First-principles data

melilite-type MgCa2Si2O7
functional: r2SCAN
aggregate shear modulus: 40.5 GPa
Young's modulus (isotropic average): 107 GPa
isotropic Poisson's ratio: 0.317
elastic tensor component C11: 158 GPa
elastic tensor component C12: 88.9 GPa
elastic tensor component C13: 54.3 GPa
experiment: C11 175 GPa (295 K, piezoelectric resonance), C13 66 GPa (295 K, piezoelectric resonance)

LiZnP (space group F-43m)
functional: HSE06
a: 5.734 Å
experiment: a = 5.751 Å (powder, X-ray diffraction)

L12 Rh3Zr
functional: OFR2
elastic tensor component C33: 352 GPa
elastic tensor component C44: 155 GPa
elastic tensor component C66: 155 GPa

YbNaS2 (space group R-3m, No. 166)
functional: PBEsol
a: 3.890 Å
lattice constant c: 19.688 Å
experiment: a = 3.895, c = 19.831 Å (rhombohedral alpha-NaFeO2 delafossite, hexagonal setting, X-ray diffraction)

hcp Mg
functional: SCAN
bulk modulus B: 39 GPa
experiment: bulk modulus 35 GPa (hcp, 298 K)

PtCu3 (space group Pm-3m)
functional: PET-OMat (a learned potential that was trained on PBE), at its own relaxed structure and not DFT's
atomic volume: 12.8 Å^3/atom

La2S3 (space group Pnma, No. 62)
functional: r2SCAN
a: 7.628 Å
b lattice parameter: 4.163 Å
lattice constant c: 15.918 Å
experiment: a = 7.66, b = 4.22, c = 15.95 Å (diffraction, on the paper's own axes)

tetragonal MoBaO4
functional: RPBE
remark: of the electrons alone, at long wavelengths
refractive index (RI): 1.82
birefringence Δn: 0.0154